[r2SCAN+D4] Mg7Si4O14(OH)2 (C2): average volume per atom = 9.2 A^3/atom [expt.: Mg7Si4O14(OH)2 (Pmma): volume 9.28 Å³/atom (diffraction)]
[SCAN] ferroelectric lithium tantalate: average volume per atom = 10.4 A^3/atom [expt.: volume 10.57 Å³/atom (293 K, diffraction)]
[DFT-LDA] Cs2SnP2Se6 (P21/c): average volume per atom = 30.3 A^3/atom [expt.: volume 32.97 Å³/atom (293 K, diffraction)]
[HSE06 hybrid DFT] potassium trihydrogen selenite (Pbcn): average volume per atom = 14.4 A^3/atom
[rev-vdW-DF2] rhombohedral BiI3 (R-3): average volume per atom = 42.9 A^3/atom [expt.: volume 42.23 Å³/atom (diffraction)]
[BEEF-vdW] Cs₂Ag₂TiS₄ (P4₂/mcm): average volume per atom = 29.9 A^3/atom [expt.: volume 27.35 Å³/atom (153 K, diffraction)]
[BEEF-vdW] alpha-VIr (Cmmm): average volume per atom = 13.9 A^3/atom [expt.: volume 13.67 Å³/atom (diffraction)]
[HSE06 hybrid DFT] CeRh₃ (Pm3̄m): average volume per atom = 16.1 A^3/atom [expt.: volume 16.28 Å³/atom (diffraction)]
[DFT (PBE)] cobalt disulfide (Pa3̄): average volume per atom = 13.9 A^3/atom [expt.: volume 14.16 Å³/atom (295 K, diffraction)]
[DFT (PBEsol)] D022 titanium trialuminide (I4/mmm): average volume per atom = 15.6 A^3/atom
[HSEsol] tetragonal TlInSe2 (I4/mcm): average volume per atom = 27.3 A^3/atom [expt.: volume 27.77 Å³/atom (diffraction)]
[RPBE] Sn₂Ta₂O₇ (Fd3̄m): average volume per atom = 14.3 A^3/atom [expt.: volume 13.08 Å³/atom (diffraction)]
[RPBE] pyrite-type nickel disulfide: average volume per atom = 15.6 A^3/atom [expt.: volume 15.24 Å³/atom (135 K, diffraction)]
[vdW-DF-cx] Tl₆SI₄ (P4/mnc): average volume per atom = 35.7 A^3/atom [expt.: volume 36.69 Å³/atom (293 K, diffraction)]
[HSEsol] cobalt monoboride (Pnma): average volume per atom = 7.3 A^3/atom [expt.: volume 7.86 Å³/atom (diffraction)]
[MS2] Ba₆BiB₃S₁₂ (P2₁/c): average volume per atom = 25.8 A^3/atom [expt.: volume 25.68 Å³/atom (293 K, diffraction)]
[r2SCANh] epsilon-tellurium tetraiodide: average volume per atom = 46.0 A^3/atom
[r2SCAN+D4] beta-lead dioxide (P4₂/mnm): average volume per atom = 14.0 A^3/atom [expt.: volume 13.88 Å³/atom (diffraction)]
[PBE+D3] MnNi (P4/mmm): average volume per atom = 11.3 A^3/atom [expt.: volume 11.89 Å³/atom (diffraction)]
[BLYP] fluorite cadmium fluoride (Fm3̄m): average volume per atom = 14.1 A^3/atom [expt.: volume 13.03 Å³/atom (diffraction)]
[AM05] hexagonal close-packed thulium: average volume per atom = 29.0 A^3/atom [expt.: volume 30.27 Å³/atom (diffraction)]
[r2SCAN meta-GGA] TiCoSn (F4̄3m): average volume per atom = 17.4 A^3/atom [expt.: volume 17.97 Å³/atom (diffraction)]
[r2SCAN+D3] ZrSiS (P4/nmm): average volume per atom = 16.8 A^3/atom [expt.: volume 16.86 Å³/atom (diffraction)]
[HSEsol] Bi₂I₄O₁₃ (P2₁2₁2₁): average volume per atom = 15.3 A^3/atom [expt.: volume 15.62 Å³/atom (163 K, diffraction)]